Simulation summary

PBE run on NiAs-type ScTe [P6₃/mmc, hexagonal], +3% biaxial strain in the (0001) plane (remark: without LO-TO splitting) finished: ω_max(Γ) = 208 1/cm
PBEsol run on 8H-ZnS finished: V/N = 19.2 Å³ per atom; vs experimental value: volume = 19.71 Å³/atom (8-layer polytype, diffraction)
PET-MAD-S 1.6 (machine-learned potential) run on SnSi₅Ge₆ [C2, monoclinic], +2% biaxial strain in the (010) plane, other dimensions held finished: strain energy = 9.100 meV atom⁻¹, average in-plane stress (tensile positive) = 3.080 GPa
PBEsol run on CsCl-type KI, +2.4% biaxial strain in the (110) plane finished: electron band mass = 0.28 mₑ; vs experimental value: unstrained KI (Fm-3m): electron mass = 0.4 m_e (band mass, cyclotron resonance)
r²SCAN run on CuFeVO₄ [C222₁, orthorhombic] finished: net magnetization = 0.00 Bohr magnetons per atom
GFN1-xTB (tight binding) run on Ti₃MoCN₃ [Amm2, orthorhombic], -3% biaxial strain in the (001) plane, other dimensions held finished: strain energy = 27.53 meV atom⁻¹, average in-plane stress (tensile positive) = -17.63 GPa
PBE run on RbO3Br [R3m], on the lattice of CsO3Br (remark: without LO-TO splitting) finished: ω_max(Γ) = 758 1/cm
PBEsol run on CdTa₂O₆ [P4₂/mnm, tetragonal], on the lattice of MgTa2O6 finished: calculated Eg (direct) = 3.061 eV
r²SCAN+D3(BJ) run on InGa₂Al₃P₆ [P31m, trigonal] finished: electron band mass = 0.31 mₑ
PBEsol run on Sc₂AlN₃ [Immm, orthorhombic], -1.5% biaxial strain in the (001) plane finished: calculated VBM–CBM gap = 0.26 eV
PET-OMat-S (machine-learned potential) run on ordered In₀.₂₅Ga₀.₅Al₀.₂₅P [P4̄m2, tetragonal], +1.5% uniaxial strain along [001] finished: strain energy = 1.255 meV atom⁻¹, uniaxial stress (+ tensile, − compressive) = 1.225 GPa
SevenNet-0 (machine-learned potential) run on La₂RuAlO₆ [P4/mmm, tetragonal] finished: lowest q = 0 optical phonon frequency ν_opt (minus sign if imaginary) = -83.53 1/cm